First-principles data

Crystal	Symmetry	Case	Theory	Average volume per atom [Å³/atom]	experiment
Mg2Sb2S4BrCl	Cm	-	DFT-HSE06	23	-
Sc2InN3	P-3m1	-0.5% [0001] uniaxial strain	PET-OMat-S (machine-learned potential)	12	-
Ca2SeTe	P4/mmm	-	DFT-PBEsol	28	-
ZnBiI	Cmcm	-	r2SCAN+D3(BJ)	36	-
CsScSe2	P-3m1	-	DFT-r2SCAN	30	-
Hf3NbRu2Zn2	I4mm	-	PET-OMAD-S (machine-learned potential)	17	-
C3IN	P2_1/m	-	BEEF-vdW	25	-
Lu2N	R-3m	-	rVV10	19	-
SnZn4Se5	Imm2	under biaxial strain of +0.5% in the (001) plane	DFT-PBEsol	25	-
RbNaMgO2	C2/c	P = 20 GPa	DFT-PBEsol	13	-
TaMnIrAl	F-43m	-0.75% [111] uniaxial strain	DFT-PBEsol	14	-
CdCo2P2	I4/mmm	-	r2SCAN+rVV10	13	-
Ta2NbGe6	C222	-	DFT-HSE06	16	-
Li2GeTe3	Imm2	-	DFT-PBEsol	29	-
In3AlSb4	Pmm2	-	DFT-r2SCAN	34	-
SrMgIn2	Fm-3m	-	DFT-HSE06	28	-
Ni2Ga2Si	P-3m1	-	DFT-HSE06	13	-
ZnTi5	P-6m2	-	DFT-r2SCAN	17	-
InSbS3	Cmc2_1	-2.4% [010] uniaxial strain	r2SCAN+D3(BJ)-ATM	23	-
cadmium carbodiimide (CdCN2)	I-4m2	-	DFT-PBEsol	17	CdCN2 (R-3m): volume 13.10 Å³/atom (diffraction)
chalcopyrite zinc tin nitride	I-42d	-	DFT-HSE06	13	-
Ga2AlB2P5	R3m	-	DFT-PBEsol	17	-
CaLi2InS4	I-42m	-	HSEsol	20	-
delafossite LaCuO2	R-3m	+3% uniaxial strain along [11-20]	WC	18	unstrained LaCuO2 (R-3m): volume 18.10 Å³/atom (diffraction)